Calculated properties

Formula	Symmetry	System	lab value	Theory	Remark	Volume [Å³/atom]
AlTeAt	P-1	-	-	r2SCAN+D3(BJ)	-	38
La₂OCl	R3̄m	-	-	HSE06	-	21
Mg₄SeTe₃	R3m	-	-	PBEsol+D3(BJ)+U	-	30
InB₄NAs₄	R3m	+2.4% (101̄0) biaxial strain	-	r2SCAN	-	15
c-Zr₃N₄	I4̄3d	-	volume = 10.94 Å³/atom (diffraction)	r2SCAN	-	11
CdZn₂S₂Se	C222	+0.5% (001) biaxial strain	-	Stillinger-Weber (force field)	doubtful: it relaxed to a cell whose proportions differ from the given one's by over 8%	21
Ca₃AgIn₂	P4/mmm	-	-	PBEsol	-	26
In₂Te₅	I4/m	-	In2Te5 (C2/c): volume = 35.19 Å³/atom (diffraction)	PET-OMAD-S (machine-learned potential)	-	33
MoIr₃	Pm3̄m	-	MoIr3 (P63/mmc): volume = 14.29 Å³/atom (diffraction)	MACE-MPA-0 (machine-learned potential)	-	15
HfZrO₄	I4₁/a	-	-	PET-MAD-S 1.6 (machine-learned potential)	-	11
Ti2Pt	I4/mmm	-	-	EAM (force field)	-	17
NiSi₂	Fm3̄m	-	volume = 13.17 Å³/atom (diffraction)	optB88-vdW	-	14
C₂HgN₂	I4̄2d	under 0.5 GPa	C2HgN2 (I-42d) at ambient pressure: volume = 20.64 Å³/atom (diffraction)	r2SCAN+rVV10	-	19
CrCo₃	Pm3̄m	-	-	LDA	-	10
LaGaAl	P6̄m2	-	-	PBEsol	-	24
h-BN	-	-	volume = 9.04 Å³/atom (diffraction)	r2SCAN+rVV10	-	9